DFT results

[EAM (force field)] cubic Laves phase Co2Ta: cell volume per atom = 13.0 Å³ per atom; vs observed: volume = 12.59 Å³/atom (diffraction)
[SCAN+rVV10] Mg2SiO4 (Fd-3m), +3% biaxial strain in the (110) plane: cell volume per atom = 9.7 Å³ per atom; vs observed: unstrained Mg2SiO4 (Fd-3m): volume = 9.36 Å³/atom (diffraction)
[r²SCAN+D4+SOC] monoclinic ThLi2K2S4 (C2/m) (remark: doubtful): effective mass of electrons = 0.96 m0
[DFT (PBEsol)] rhombohedral PtMgO3 (R3c): E_form = -1.46 eV per atom
[DFT (PBEsol)] tetragonal AlZn2Nb (P4/mmm): ΘD (elastic) = 484.0 K
[hybrid DFT (HSE06)] cubic NiLaSb (F-43m): calculated direct band gap = 1.471 eV
[PET-OMat-S (machine-learned potential)] Ni4MnCu3 (Fmm2) (remark: doubtful: the cell and its end members may not have kept one structure): NiCu–NiMn mixing energy (Pmmn endmembers as reference) = -18.64 meV per atom
[PET-OMat-S (machine-learned potential)] Cd3Mg2S3Se2 (R3m): cell volume per atom = 26.4 Å³ per atom
[DFT (r2SCAN)] orthorhombic Sn2PtCdO6 (Cmmm), 6 GPa: a-axis length = 7.428 Å, lattice constant b = 10.24 Å, cell length c = 3.207 Å, density = 8.721 g/cm^3, mean nearest-neighbor separation = 2.048 Å, shortest Sn–neighbor distance in the first coordination shell = 2.053 Å
[PET-OMAD-S (machine-learned potential)] tetragonal AlCuMg2Se4 (I-42m), biaxially strained by -1.5% in the (100) plane (remark: without LO-TO splitting): highest optical phonon frequency at Γ = 347 cm⁻¹
[hybrid DFT (HSE06)] monoclinic SnMnNa2STe3 (Cm) (remark: doubtful: it includes the strain energy of another functional's geometry): E_form = -0.64 eV per atom
[r²SCAN+D3(BJ)-ATM] γ-germanium(IV) nitride (Fd-3m), +3% axial strain in the [111] direction: cell volume per atom = 10.1 Å³ per atom
[DSH] tetragonal Al2InScN4 (P-4m2), biaxially strained by +1.2% in the (100) plane: calculated Eg = 3.24 eV
[DFT (r2SCAN)] tetragonal Cu2RuW (I4/mmm): intrinsic resistivity at 300 K = 18.2 μΩ-cm
[DFT (r2SCAN)] rhombohedral BiMgO3 (R-3), biaxially strained by +2% in the (10-10) plane: cell volume per atom = 13.8 Å³ per atom
[DFT-LDA] GaAlN2 (R-3m), +2.25% uniaxial strain along [0001]: strain energy per atom = 8.210 meV per atom, σ (uniaxial, tension positive) = 13.33 GPa
[DFT (PBEsol)] Fe3Al (Fm-3m), +2.4% biaxial strain in the (111) plane: lowest zone-center optical phonon frequency (negative if imaginary) = 190.0 cm⁻¹
[DFT-LDA] Na3TeF (Pm-3m), -1.6% biaxial strain in the (001) plane (remark: without LO-TO splitting): highest optical phonon frequency at Γ = 294 cm⁻¹
[HSE12s+SOC] orthorhombic SnPb4S3Se2 (Imm2), biaxially strained by -2% in the (100) plane (remark: doubtful: the gap is so narrow that the bands may be crossed or inverted): calculated Eg = 0.13 eV
[WC] hexagonal PdYP (P6_3/mmc): electronic density of states near the Fermi level (within about 0.2 eV) = 0.375 states/eV per atom
[r²SCAN-L] cubic Cu4AgAl (F-43m): calculated Eg = 0.00 eV
[TASK] orthorhombic PdRb2TeSe (Imm2) (remark: doubtful): orientationally averaged effective hole mass (harmonic average) = 1.285 m0
[HISS] orthorhombic Al3BP4 (Amm2): calculated Eg = 2.02 eV
[PET-OMat-S (machine-learned potential)] hexagonal Pd2Si3 (P6_3/mmc), -1.2% axial strain in the [0001] direction: strain energy per atom = 1.093 meV per atom, σ (uniaxial, tension positive) = -1.785 GPa